crystal, symmetry, case, functional, remark, volume per atom [Å3/atom], measured
CrCaOS, "Cmc21, #36", -, DFT-r2SCAN, -, 17.3, -
InGa3PBi3, "Pmm2, #25", -, DFT-r2SCAN, -, 30.2, -
ZnCu2Ir, "I4/mmm, #139", -, LAK, -, 13.4, -
V2CGa, R-3m, -, DFT-PBEsol, -, 11.7, -
Be3Fe, "P4/mmm, #123", +1.6% [110] uniaxial strain, DFT-r2SCAN, not the ground state, 8.6, -
SrBa3AsSe2I, "Pm, #6", -, DFT-HSE06, -, 37.4, -
Föppl-structure LiO, -, (0001) in-plane biaxial strain of +1.6%, DFT-r2SCAN, -, 8.2, unstrained LiO (P63/mmc): volume 8.37 Å³/atom (diffraction)
Cd2Ti, "P6/mmm, #191", -, DFT (LDA), -, 18.0, -
NiRh2Ge, "P4/mmm, #123", -, r²SCAN+rVV10, -, 12.8, -
cubic Na3Sb, -, -, DFT (LDA), -, 24.4, Na3Sb (P63/mmc): volume 29.48 Å³/atom (diffraction)
BaSi2, "P6/mmm, #191", (11-20) in-plane biaxial strain of -1%, MS-B86bl, -, 24.7, unstrained BaSi2 (P6/mmm): volume 26.87 Å³/atom (diffraction)
SnCsFBr2, "P21/m, #11", -, BEEF-vdW, -, 35.5, -
SbBPAs, "Pmm2, #25", -, PET-OMat-S (machine-learned potential), -, 21.9, -
ScNa3Cl6, "R-3, #148", -, DFT-r2SCAN, -, 24.8, -
PtCo3Ru2V2, "Fmmm, #69", -, DFT-HSE06, -, 12.1, -
Sn4PbGeSi2, Cm, -, MACE-MPA-0 (machine-learned potential), -, 29.9, -
GaPt2Mg, "P4/mmm, #123", -, DFT-r2SCAN, -, 14.9, -
Ga2Al3As5, "Imm2, #44", -, DFT-PBEsol, -, 22.8, -
In2P2S2TeSe5, "P1, #1", -, DFT-r2SCAN, -, 29.0, -
In2CdGeO6, "R-3, #148", -, DFT-PBEsol, -, 12.2, -
TaLa3O7, "C2221, #20", -, PET-OMAD-S (machine-learned potential), -, 15.4, -
SnBa2O4, "Pbam, #55", -, r²SCAN+rVV10, -, 16.6, SnBa2O4 (I4/mmm): volume 16.17 Å³/atom (diffraction)
Ag3CuBr4, "P-43m, #215", -, GFN1-xTB (tight binding), -, 29.6, -
ZrTa5CN2, "P3m1, #156", -, DFT-PBEsol, -, 13.7, -
W3Nb, "Immm, #71", pressurized to 8 GPa, DFT-HSE06, -, 15.8, -
FeMgF6, "R-3, #148", (0001) in-plane biaxial strain of +1.6%, r²SCAN+rVV10, -, 11.8, -
In2Au2Sb, "P-3m1, #164", -, MACE-MPA-0 (machine-learned potential), -, 24.8, -
Zn4PdSr, "P-6m2, #187", -, PET-OMat-S (machine-learned potential), -, 19.0, -
Ti2Ta2GeSi, "P4mm, #99", -, DFT-PBEsol, -, 15.5, -
BiGa2Rh4Nb4Sb, "I-4, #82", -, HSEsol, -, 18.2, -
Ba2SiO4, I4/mmm, -, rigid-ion Morse (force field), -, 14.2, Ba2SiO4 (Pnma): volume 15.84 Å³/atom (diffraction)
Sn2PbMgS3Se, "Pm, #6", -, DFT-PBEsol, -, 23.8, -